First-principles data

Formula & Space group & System & Functional & Remark & Result & lab value \\
\hline
Ca2FeScO6 & P21/c & - & r2SCAN+U & - & largest atomic moment 2.69 μB; magnetisation 0.00 T; lead of parallel spins over the best other order -7.4 meV per magnetic atom & - \\
Pd5Ag4Al & Cmmm & - & r2SCAN & - & net magnetic moment 0.00 μB per atom & - \\
TaMoN2 & P63/mmc & - & r2SCAN & - & density 12.17 g/cm³; energy above competing phases 55 meV/atom; cohesive energy 6.69 eV/atom; states at Fermi level 0.25 per eV per atom & - \\
GaB26As27 & F-43m & hydrogen interstitial & r2SCAN, against HSE06's band edges & - & defect's donor level, below the conduction-band bottom 1.14 eV; defect's acceptor level, above the valence-band top 0.60 eV; defect's deepest level, from the nearer band edge 0.60 eV; formation energy of interstitial H⁺ at the valence-band top 2.60 eV & - \\
NaLi6Pb8Cl24 & P-1 & - & HSEsol & - & calculated band gap with spin-orbit coupling 1.92 eV; density 4.23 g/cm³; energy above competing phases 42 meV/atom & - \\
wurtzite BeS & - & - & r2SCAN & - & formation energy -1.21 eV per atom & BeS (F-43m): formation enthalpy -238 kJ/mol (298 K) \\
ordered Ni3Cd0.5Zn0.5B2 & Cm & - & r2SCAN & - & net magnetic moment 0.00 μB per atom & - \\
BaCo2Al9(11-20) surface & P6/mmm & nonmagnetic calculation & r2SCAN & - & surface energy 1.51 J/m² & - \\
Pr3Si2B15 & Pmma & - & PBEsol & 4f moments left out & net magnetic moment 0.00 μB per atom & - \\
NaBiS2 & Ccc2 & - & r2SCAN & - & calculated band gap 1.44 eV & NaBiS2 (alloy, Fm-3m): band gap 1.4 eV (nanostructure, optical absorption) \\
TiTcSi & Pnma & (210) surface & r2SCAN & - & surface energy 2.13 J/m² & - \\
BaWS4 & I41/acd & - & r2SCAN+rVV10 & - & net magnetic moment 0.00 μB per atom & - \\